Simulation summary

[r²SCAN] RbLi2O3 [#44]: ρ = 2.907 g/cm^3, avg. NN distance rNN = 1.859 Å, unit-cell parameter a = 4.376 Å, lattice constant b = 13.33 Å, cell parameter along the c axis = 5.770 Å, avg. distance from Rb to its 6 NNs = 2.807 Å
[r²SCAN-L] Sb4O7 [#2]: CBM effective mass = 0.94 m₀
[HSE] Ca2Ta2O7 (calcium pyrotantalate) [#2], in the Ca2V2O7 lattice: calculated band-gap energy = 5.78 eV
[SevenNet-0 (machine-learned potential)] Y2InGe [#38]: lowest Γ-point phonon frequency excluding acoustic modes (imaginary reported as negative) = 58.94 cm-1
[r²SCAN] MgLa2GeO6 [#148], +1% uniaxial strain parallel to [11-20]: uniaxial stress σ (positive in tension) = 2.336 GPa
[MACE-MPA-0 (machine-learned potential)] Zr2VMo [#166]: compression modulus = 126 GPa
[PET-OMAD-S (machine-learned potential)] RuIr [#123]: elastic constant C44 = 286.2 GPa, Poisson's ratio (Voigt–Reuss–Hill average) = 0.203, longitudinal acoustic velocity (polycrystalline average) = 6.205 km/s, polycrystalline shear wave velocity = 3.787 km/s, Debye temperature from elastic constants = 520.5 K
[HSE] HfNbMo3 [#160] (remark: without LO-TO splitting): highest phonon wavenumber at q = 0 (without LO–TO splitting) = 238 cm-1
[r²SCAN] SrCu2O3 [#59], -1% uniaxial strain parallel to [001] (remark: doubtful: the result may have an error that comes from the set-up or the analysis): lowest Γ-point phonon frequency excluding acoustic modes (imaginary reported as negative) = 125.0 cm-1
[SCAN] TiRuAl2 [#216]: CBM effective mass = 0.41 m₀
[LDA] Cs3RbN6Cl2 [#75]: volume = 22.8 Å³/atom
[HSE] ordered Cd0.5Zn0.5Rh [#225]: formation energy per atom = -0.30 eV/atom
[r²SCAN] ordered BaS0.5Se0.5 [#166], -1.6% uniaxial strain parallel to [0001]: volume = 34.6 Å³/atom
[HSE] YRhH6 [R-3m] (remark: without LO-TO splitting): highest phonon wavenumber at q = 0 (without LO–TO splitting) = 2084 cm-1
[r²SCAN] Al4CO4 (aluminium tetraoxycarbide) [#36], biaxial ε∥ = +0.5%, (001) plane: volume = 12.4 Å³/atom [experiment: unstrained Al4CO4 (Cmc21): volume 12.46 Å³/atom (diffraction)]
[TPSS] Cd3GeI8 [R-3m]: hole effective mass (harmonic mean over directions) = 1.091 m₀